MACE-MPA-0 (machine-learned potential) gives Cd$_2$SnSiBi$_4$ (I-42m) a second-order elastic constant C$_{44}$ of 8.12 GPa, a VRH Poisson's ratio of 0.410, a longitudinal sound velocity v$_l$ (polycrystalline) of 2.340 km s⁻¹, a shear sound speed (polycrystalline) of 0.915 km s⁻¹ and a Debye temperature from elastic constants of 92.67 K.

PET-MAD-S 1.6 (machine-learned potential) predicts that Ag3C3N3TeS2 (Cm) has a bulk modulus B of 24 GPa.

In experiments on Sr2TiO4 (I4/mmm), the volume is 13.58 Å³/atom (diffraction). r²SCAN+D3(BJ)-ATM gives K2NiF4-type Sr$_2$TiO$_4$ a volume per atom of 13.5 A^3/atom.

PBEsol+D4 gives Li$_6$OTe$_2$ (P-3m1) a volume per atom of 15.7 A^3/atom.

DFT (PBEsol) predicts that KNaZn$_2$P$_2$ (P4mm) has a G$_{VRH}$ of 21.31 GPa, a Young's modulus (Voigt–Reuss–Hill average) of 52.51 GPa, a second-order elastic constant C$_{11}$ of 98.97 GPa, a second-order elastic constant C$_{12}$ of 16.34 GPa and a second-order elastic constant C$_{13}$ of 17.45 GPa.

DFT (r2SCAN) predicts that ordered Al$_{0.5}$In$_{1.5}$S$_3$ (Cm) has a frequency of the highest optical mode at Γ in the computed cell of 491.7 cm-1 and a mixing energy relative to In$_2$S$_3$ and Al$_2$S$_3$ in the I41md structure of -2.450 meV atom⁻¹.

HSE12 predicts that Cu2As (Fm-3m) has a computed electronic band gap of 0.00 eV.

DFT (r2SCAN) gives Ta$_2$MnFeRu$_4$ (I4/mmm) a cell parameter a of 6.091 Å, a unit cell dimension c of 6.303 Å, a crystallographic density D$_x$ of 12.46 g cm⁻³ and a mean nearest-neighbour distance of 2.668 Å.

MEAM (force field) predicts that Mn$_4$Fe$_3$Ni (P4/mmm) has a bulk modulus B of 154 GPa.

PBE0 predicts that SrCa$_2$P$_2$ (P-3m1) has a computed electronic band gap of 3.01 eV.

DFT (PBEsol) gives ZrAlSe (P4/nmm) a volume per atom of 19.3 A^3/atom.

hybrid DFT (HSE06) predicts that MoPd$_4$ (I4/m) has a bulk modulus B of 220 GPa.